| Crystal | Symmetry | Case | Method | Result | measured |
|---|---|---|---|---|---|
| Sr3Pt3Zn | Cmcm, No. 63 | - | r2SCAN, with independent particles | extinction coefficient k of the film at 248 nm 1.94; n_film(248 nm) 1.46 | - |
| face-centered cubic Al(111) surface | - | - | r2SCAN meta-GGA | work function Φ 4.1 eV | work function 4.24 eV (fcc, (111) face) |
| alpha-BaCr2O7(010) surface | - | non-spin-polarized | r2SCAN+U | E_surf 0.3 J m-2 | - |
| Ti2Te | C2/m | - | r2SCAN meta-GGA | ratio of the second-largest to the largest principal plasma energy 0.59; solar absorptivity of a planar surface 50 %; visible light transmittance of a film 10 nm thick 31 %; plasmonic figure of merit −ε′/ε″ at 250 nm 0.05; R at 250 nm 39 %; reflectance difference between polarizations at 250 nm 6 points | - |
| NaAgGa2O4 | P21, No. 4 | - | r2SCAN meta-GGA | G-modulus 31 GPa; modulus of elasticity 84 GPa | - |
| Tl3S2 | Pm, No. 6 | - | r2SCAN+rVV10 | heat of formation -0.4 eV per atom | - |
| Ba2Y2Zn8O13 | P1, No. 1 | - | r2SCAN meta-GGA | calculated band gap 2.1 eV | - |
| NaCu4Sb2 | R-3m | (0001) surface | r2SCAN+rVV10 | work function Φ 2.1 eV | - |
| Zn2TaN3 | Cmc21, No. 36 | - | DD-r2SCANH with spin-orbit coupling | calculated band gap 3.7 eV | Zn2TaN3 (alloy, P63mc): band gap 2.4 eV (film, UV-Vis absorption) |
| Mg3WO6 | R-3, No. 148 | - | r2SCAN+U, of the electrons alone, at long wavelengths | optical anisotropy Δn 0.028; refractive index n 1.937 | - |
| Y8C3N | R-3m, No. 166 | - | r2SCAN meta-GGA | heat of formation -0.6 eV per atom | - |
| CaAgAs2 | Pnma, No. 62 | - | r2SCAN meta-GGA | volume 22 Å3/atom | - |
| CuZn2AlTe4 | I-42m, No. 121 | - | PBEsol, with HSE06's band energies | acoustic-phonon resistivity share ρ_ac/ρ for electrons (nearest 5%) 5 %; electron momentum scattering time 97 fs; electron mobility μ_e along the most favorable axis, from full electron–phonon matrix elements 1200 cm²/(V s); absolute value of the Seebeck coefficient S at n = 10¹⁸ cm⁻³ (n-type, same model) 220 uV/K; conduction-band density-of-states mass from the HSE06 band structure 0.13 mₑ; ab-plane electron mobility μ_e for tetragonal, trigonal or hexagonal symmetry 1200 cm²/(V s) | - |
| Li2SiSe3 | Cc, No. 9 | - | r2SCAN+rVV10 | volume 23 Å3/atom | - |
| Th2Pd2In | P4/mbm, No. 127 | - | r2SCAN meta-GGA | G-modulus 34 GPa; modulus of elasticity 93 GPa | - |
| SmBiTe3 | R3m, No. 160 | - | r2SCAN+D4 | heat of formation -1.0 eV per atom | - |